Simulation summary

According to PBE0, ZrSSe (space group P3m1) has a calculated lowest direct bandgap of 2.740 eV.
According to PET-OMat-S (machine-learned potential), Hg₅S₂SeTe₂ (space group R3m) (remark: without LO-TO splitting) has a highest-frequency Γ mode without LO–TO splitting of 248 cm⁻¹.
According to MACE-MPA-0 (machine-learned potential), Ca2CdO3 (space group Immm) has an average volume per atom of 13.9 A^3/atom.
At the LDA+U level, infinite-layer LaNiO₂ ((001) in-plane biaxial strain of -2.4%, no out-of-plane cell relaxation) (remark: doubtful) shows a minimum optical phonon frequency ω_min at the Γ point (imaginary modes negative) of 101.2 cm⁻¹.
According to DFT (r2SCAN), SrPdAs (strontium palladium arsenide) (space group P6₃/mmc) (remark: doubtful) has an e-ph coupling constant of 0.582.
According to optB88-vdW, Sn2MoS3Te3 (space group P3m1) has a mean density of states in a window of roughly ±0.2 eV centred on EF of 0.621 states/eV per atom.
According to HSE06+D3(BJ), SnPtS₂Te₂ (space group P2/m) (-1.2% uniaxial strain parallel to [100]) has an average volume per atom of 23.6 A^3/atom.
At the DFT (r2SCAN) level, HfTiMn₄ intermetallic (space group F-43m) (remark: doubtful) shows a mean density of states in a window of roughly ±0.2 eV centred on EF of 0.790 states/eV per atom, a spin polarization near EF of 77.23 % and a maximum local spin moment of 1.738 μ_B.
At the MACE-MPA-0 (machine-learned potential) level, Cu₂HgSnS₂Te₂ (space group Fmm2) shows a Voigt–Reuss–Hill shear modulus of 14.54 GPa, a Young's modulus E in the Hill approximation of 39.42 GPa, a largest normal-mode wavenumber at the simulation cell's Brillouin-zone center of 258.3 cm⁻¹, a Voigt-Reuss-Hill Poisson ratio ν_VRH of 0.356, a polycrystalline longitudinal sound velocity of 3.287 km/s and a polycrystalline shear wave velocity of 1.555 km/s.
At the DFT-PBEsol level, EuMg₂Ag intermetallic (space group Cmcm) shows a bulk elastic modulus of 41 GPa.
According to TM, CsCO3 (space group R-3c) has a calculated energy band gap of 0.00 eV.
According to DFT-PBEsol, Ga₂Al₃N₅ (gallium aluminum nitride) (space group R3m) (remark: without LO-TO splitting) has a highest-frequency Γ mode without LO–TO splitting of 824 cm⁻¹.
According to DFT (LDA), RbCl₂F (space group P4/mmm) (+0.5% uniaxial strain parallel to [100]) has a calculated energy band gap of 2.12 eV.
Experiment gives GaAl2N3 (alloy, P63mc) a band gap of 4.87 eV (film, optical transmittance and reflectance). According to DFT (LDA), GaAl₂N₃ (gallium aluminum nitride) (space group I-4m2) (+2.4% axial strain along [100] at fixed cross-section) has a calculated lowest direct bandgap of 3.062 eV.
At the DFT (r2SCAN) level, Ba₂Cd₂P₂O (space group I4/mmm) (same cell size and shape as Ba₂Sr₂P₂O) shows a calculated energy band gap of 0.00 eV.
At the MACE-MPA-0 (machine-learned potential) level, Mg₄HgSe₂Te₃ (space group Imm2) (remark: without LO-TO splitting) shows a highest-frequency Γ mode without LO–TO splitting of 274 cm⁻¹.
According to DFT (LDA), Pt₂Pd₂Mg intermetallic (space group Immm) has a mean density of states in a window of roughly ±0.4 eV centred on EF of 0.984 states/eV per atom.
According to DFT (r2SCAN), Cs₂TiF₄Cl₂ (space group C2/m) (P = 3 GPa) has a minimum optical phonon frequency ω_min at the Γ point (imaginary modes negative) of 49.86 cm⁻¹.
At the PET-OMAD-S (machine-learned potential) level, LiY₄Zn₂Al intermetallic (space group R-3m) (remark: without LO-TO splitting) shows a highest-frequency Γ mode without LO–TO splitting of 315 cm⁻¹.
According to DFT-PBEsol, Ni4Au (space group R-3m) (at 6 GPa) (remark: without LO-TO splitting) has a highest-frequency Γ mode without LO–TO splitting of 311 cm⁻¹.
According to MACE-MPA-0 (machine-learned potential), Cu3Ir4Sn2 (space group P-3m1) (on the lattice of Cu3Ir4Ge2) has a minimum optical phonon frequency ω_min at the Γ point (imaginary modes negative) of 69.71 cm⁻¹.
According to hybrid DFT (HSE06), Ti₂GeC (space group R3m) (remark: without LO-TO splitting) has a highest-frequency Γ mode without LO–TO splitting of 655 cm⁻¹.
According to DFT (r2SCAN), Sc2O2Se (space group P-3m1) has a hole conductivity effective mass (directional harmonic mean) of 0.504 m_e.
According to DFT-PBEsol, BaZnSi (barium zinc silicide) (space group P-6m2) has an elastic stiffness coefficient c13 of 23.94 GPa, an elastic stiffness coefficient c33 of 83.22 GPa, an elastic stiffness coefficient c44 of 29.91 GPa, a ħω_p (directional average) of 1.761 eV, an intraband plasma frequency ωp (E ∥ ab) of 2.027 eV and a ħω_p,c of 1.040 eV.
At the rev-vdW-DF2 level, Sr₃ZnGa₃Si₂ (strontium zinc gallium silicide) (space group P-62m) (remark: doubtful: it includes the strain energy of another functional's geometry) shows a ΔHf of -0.36 eV atom⁻¹.
As measured, In5P2As3 (alloy, F-43m) has a band gap of 0.79 eV (film, 77 K, photoluminescence). According to DFT (r2SCAN), In₅P₂As₃ (space group I-4m2) has a calculated energy band gap of 0.42 eV.
At the PET-OMat-S (machine-learned potential) level, Ca₃YLu₂Co₆ intermetallic (space group Cmmm) shows an average volume per atom of 19.0 A^3/atom.
According to OFR2, Tl₂AgRhH₆ (thallium silver rhodium hydride) (space group P-3m1) (remark: doubtful) has a hole conductivity effective mass (directional harmonic mean) of 0.839 m_e.
According to rVV10, HfZr₂Se₃Te₃ (space group P31m) has an average volume per atom of 28.7 A^3/atom.
At the DFT (LDA) level, Na2PbGeTe2Se2 (space group Fmm2) shows an average volume per atom of 26.3 A^3/atom.
According to r2SCAN+rVV10, W3SSe5 (space group P3m1) has an elastic stiffness coefficient c33 of 41.96 GPa, an elastic stiffness coefficient c44 of 9.97 GPa and a Voigt-Reuss-Hill Poisson ratio ν_VRH of 0.238.
According to r2SCAN+rVV10, V₆Mo intermetallic (space group R-3) has an average volume per atom of 13.5 A^3/atom.